Computed values

[rev-vdW-DF2] WAsBr (P-6m2): formation energy from the elements = 0.15 eV/atom
[HSE03] rhombohedral Zn3Mg2SeTe4 (R3m, #160): computed smallest valence-to-conduction band gap at the same k-point = 1.312 eV
[DFT-PBEsol] tetragonal TiHf2Ba3O9 (P4/mmm, #123): formation energy from the elements = -3.32 eV/atom
[DFT (LDA)] tetragonal TiMg2O4 (P4122, #91), -3% isotropic strain within the (001) plane: atomic volume = 10.1 Å³/atom
[DFT-PBEsol] rutile SnO2 (P42/mnm), +1.6% biaxial strain in the (001) plane, other dimensions held: average nearest-neighbor distance = 2.084 Å, min. Sn–1NN distance = 2.084 Å, maximum first-shell bond length around tin = 2.104 Å
[PBE+U] hexagonal RhRuGd3 (P63/m, #176): a = 7.692 Å, unit-cell parameter c = 4.828 Å
[DFT-PBEsol] PbSe, sheet (remark: without LO-TO splitting): top zone-centre optical mode = 171 1/cm
[optB86b-vdW] HfSeTe (P21/m): average DOS within approximately ±0.4 eV of the Fermi level = 0.199 states/eV per atom
[PET-MAD-S 1.6 (machine-learned potential)] orthorhombic GaSc2N3 (Immm, #71): shear modulus (VRH average) = 132.7 GPa, Hill-averaged Young's modulus = 328.4 GPa
[HSE06@PBE] monoclinic SnAl2ZnN4 (Pm, #6): computed electronic band gap = 2.19 eV
[DFT-PBEsol] NaLaS2 (I41/amd): crystallographic density Dx = 3.789 g/cm^3, average nearest-neighbor distance = 2.854 Å, a = 5.731 Å, unit-cell parameter c = 12.06 Å, ⟨dNN⟩ (La site, 6-fold coordination) = 2.863 Å
[DFT-PBE] TaPbSe2 (P-6m2): atomic volume = 24.9 Å³/atom; vs experimental value: volume = 23.96 Å³/atom (diffraction)
[AM05] cubic BN (F-43m, #216): atomic volume = 5.9 Å³/atom; vs experimental value: volume = 5.91 Å³/atom (diffraction)
[r²SCAN+rVV10] tetragonal Ti2BiNaO6 (P4/mmm, #123): electron effective mass m* = 0.73 m_e
[HSE06@PBE] SiO2 (P6422): computed smallest valence-to-conduction band gap at the same k-point = 7.540 eV; vs experimental value: SiO2 (P42/mnm): optical gap = 8.75 eV (single crystal, 290 K, optical absorption threshold)
[DFT-PBEsol] tetragonal Ba2PTaO6 (P4/mmm, #123): formation energy from the elements = -2.58 eV/atom
[PET-OMat-S (machine-learned potential)] rhombohedral SnSi4C5 (R3m, #160), +1% isotropic strain within the (10-10) plane: atomic volume = 11.8 Å³/atom
[DFT-PBE] ZrSe2, two-dimensional crystal: ionization potential = 5.62 eV
[DFT-PBEsol] CoPtPd2Si4 (Pm), +1% uniaxial strain along [010]: average DOS within approximately ±0.2 eV of the Fermi level = 0.279 states/eV per atom, E(ε) − E(0) = 0.355 meV atom⁻¹, longitudinal stress in uniaxial tension (+) or compression (−) = 0.887 GPa
[DFT-PBEsol] orthorhombic PbAu2PSb (Amm2, #38), lattice parameters set to Au2GePSb values: computed electronic band gap = 0.00 eV
[SevenNet-l3i5 (machine-learned potential)] CuFeMn2O6 (R3): lowest zone-center optical phonon frequency (negative if imaginary) = 124.8 1/cm
[DFT (LDA)] β-SrSi2 (remark: doubtful: it includes the strain energy of another functional's geometry): ΔE (vs. P4332 phase) = -24.21 meV atom⁻¹
[PBE+D3(BJ)] monoclinic In2SeS (Pm, #6), -2.4% isotropic strain within the (001) plane: atomic volume = 26.9 Å³/atom
[PET-OMat-S (machine-learned potential)] trigonal AlGa2SbAs2 (P3m1, #156) (remark: without LO-TO splitting): top zone-centre optical mode = 320 1/cm
[MACE-MPA-0 (machine-learned potential)] tetragonal GeZrSi2O8 (I-4, #82) (remark: without LO-TO splitting): top zone-centre optical mode = 896 1/cm
[DFT-PBE] trigonal Al3SbAs2 (P3m1, #156), lattice parameters set to Ga3SbAs2 values: lowest zone-center optical phonon frequency (negative if imaginary) = 54.33 1/cm
[PBEsol+SOC] hexagonal InAg2 (P63/mmc, #194), at 10 GPa: average DOS within approximately ±0.2 eV of the Fermi level = 0.194 states/eV per atom
[PET-OMat-S (machine-learned potential)] Ge4SSeTe2 (Pmm2): formation energy from the elements = -0.12 eV/atom
[DFT-PBE] B2 TiPd (Pm-3m): average DOS within approximately ±0.2 eV of the Fermi level = 1.489 states/eV per atom, Fermi velocity averaged over the Fermi surface = 3.735 10⁵ m/s
[DFT-PBE] Pt (Fm-3m): bulk modulus K = 250 GPa; vs experimental value: bulk modulus = 278 GPa
[DFT-PBE] monoclinic SnMg2GeN4 (Pc, #7) (remark: doubtful: it includes the strain energy of another functional's geometry): formation energy from the elements = -0.41 eV/atom
[DFT-PBEsol] hexagonal LaMg2Te3F (P-6m2, #187), +0.8% isotropic strain within the (0001) plane (remark: without LO-TO splitting): top zone-centre optical mode = 279 1/cm